Calculations on CuPt-ordered In0.5Ga0.5P [R3m] (-3.6% isotropic strain within the (10-10) plane) with HSE06@PBE yield a calculated bandgap of 1.2 eV. As measured, unstrained In0.5Ga0.5P (CuPt-ordered, R3m) has a band gap of 1.85 eV (298 K, ordered alloy, smallest gap observed).
Calculations on ordered Hf0.6Zr0.4S2 [P-3m1] with PBE+D3(BJ) yield a lowest ω_opt(Γ) (< 0 if imaginary) of 16.09 cm-1.
Calculations on NiCuAl2 [P2/m] (+1% biaxial strain in the (001) plane, other dimensions held) with EAM (force field) (remark: doubtful: it relaxed to a cell whose proportions differ from the given one's by over 8%) yield an E_strained − E_unstrained of 1.849 meV/atom and a half-trace of the in-plane stress tensor (compression negative) of 2.094 GPa.
Calculations on hexagonal GeSb4Te7 [P-3m1] with PBE (remark: doubtful: the gap is so narrow that the bands may be crossed or inverted) yield a calculated bandgap of 0.1 eV. Measurements on GeSb4Te7 (amorphous) find an optical gap of 0.5 eV (film, optical transmission).
With PBE, we obtain for GeTiCSn [Pmm2] a formation energy from the elements of 0.4 eV per atom.
Calculations on Zr2NiZnAl2 intermetallic [C2/m] (-1% isotropic strain within the (001) plane) with PBEsol yield a lattice constant a of 9.797 Å, a unit-cell parameter b of 3.770 Å, a lattice constant c of 5.298 Å, a ρ of 6.120 g cm⁻³, an average nearest-neighbor distance of 2.544 Å and a shortest Zr–neighbor distance in the first coordination shell of 2.791 Å.
With MS2, we obtain for Hf2ZrTaO8 (hafnium zirconium tantalum oxide) [Pmm2] a calculated bandgap of 0.0 eV.
Calculations on Y2Sc2GaN5 [R3m] (-3% biaxial strain in the (0001) plane) with PBEsol yield a cell volume per atom of 12 A^3/atom.
Calculations on A15 V3Ge [Pm-3n] (-3% isotropic strain within the (001) plane) with r2SCAN+rVV10 yield a density of states within about 0.2 eV of the Fermi energy of 1.100 states/eV per atom.
With PBEsol, we obtain for SrTiGeO5 [P2_1/c] (+2.4% isotropic strain within the (001) plane) a m_e* of 1.06 m_e.
With PET-OMat-S (machine-learned potential), we obtain for Li2InPb intermetallic [P6_3/mmc] an elastic tensor component C11 of 41.98 GPa, an elastic tensor component C12 of 48.46 GPa, an elastic tensor component C13 of -0.53 GPa, an elastic tensor component C33 of 50.02 GPa and an elastic tensor component C44 of 7.00 GPa.
Calculations on hafnium oxide (HfO2) [Pca2_1] (+2% isotropic strain within the (001) plane) with PBEsol yield a cell volume per atom of 11 A^3/atom. In experiments on unstrained HfO2 (P21/c), the volume is 11.53 Å³/atom (diffraction).
Calculations on CuGeO2 [P4/nmm] (in the unit cell of SnGeO2) with LDA yield a density of states within about 0.2 eV of the Fermi energy of 0.241 states/eV per atom.
Calculations on In2Al5BN8 [P3m1] with PBE yield a lattice constant a of 3.178 Å, a lattice constant c of 20.75 Å, a ρ of 4.459 g cm⁻³ and an average nearest-neighbor distance of 1.863 Å.
Calculations on GaVC2 [Cm] (+1.5% biaxial strain in the (001) plane) with PET-OMAD-S (machine-learned potential) yield an E_strained − E_unstrained of 4.202 meV/atom and a half-trace of the in-plane stress tensor (compression negative) of 3.660 GPa.
With MACE-MPA-0+D3(BJ) (machine-learned potential), we obtain for In2AlN3 (indium aluminum nitride) [P3m1] a lowest ω_opt(Γ) (< 0 if imaginary) of 45.92 cm-1.